DFT results

We ran GGA-PBE on a sulfur substitutional on nitrogen (site 3 of 4) in Ga3AlN4 in P3m1 (substitution level 1/16) and found that its calculated widest gap near the Fermi level is 1.705 eV and its calculated gap between filled and empty levels is 0.000 eV. Experiment gives Ga3AlN4 (alloy, P63mc) a band gap of 3.95 eV (film, 106 nm, 300 K, spectroscopic ellipsometry).

When alpha-LiAlO2 (-0.75% biaxial epitaxial strain on (0001), i.e. {111} referred to the cubic parent cell) is calculated with r²SCAN+D4, the calculated widest gap near the Fermi level is 7.702 eV and the calculated gap between filled and empty levels is 7.702 eV.